{"compound": "MgNi2Al", "space_group": "P4/mmm", "system": "(110) surface, 8.1 Å film", "method": "PBEsol", "density of states within about 0.2 eV of the Fermi energy [states/eV per atom]": 0.595}
{"compound": "reidite (ZrSiO4)", "space_group": "I41/a", "method": "HSE06", "cell length a [angstrom]": 4.731, "unit cell dimension c [angstrom]": 10.49, "experiment": "a = 4.738, c = 10.506 Å"}
{"compound": "Ni2Ag2Cu2Al9", "space_group": "P3m1", "system": "neutral vacant Al site (site 6 of 9), 45-atom supercell, elemental reference states", "method": "PBEsol", "E_form [eV]": 1.56}
{"compound": "Fe3Al", "space_group": "Fm-3m", "system": "Ag substituting for Al, 1 in 8", "method": "PBEsol+DMFT", "long-time d-shell moment in the paramagnet (maximum over sites) [Bohr magnetons]": 2.235, "largest instantaneous d-shell magnetic moment [Bohr magnetons]": 2.555}